CaIrO3 (space group No. 63) ((001)-plane biaxial strain: -0.8%) was studied in PBE, where its net magnetic moment μ equals 0.00 μ_B/atom. Experimentally, unstrained CaIrO3 (Cmcm) has a saturation moment per atom of 0.008 μB (polycrystal, 5 K, SQUID magnetometry).
ordered Sn0.2Si0.8C (space group No. 156) ((0001)-plane biaxial strain: +1.5%) was studied in PBEsol, where its unit-cell parameter a equals 3.223 Å, its lattice parameter c equals 13.01 Å, its volumetric mass density equals 4.130 g/cc, its nearest-neighbor distance averaged over all atoms equals 1.907 Å, its shortest Si nearest-neighbour distance equals 1.848 Å and its longest Si–neighbour distance in the first coordination sphere equals 1.957 Å.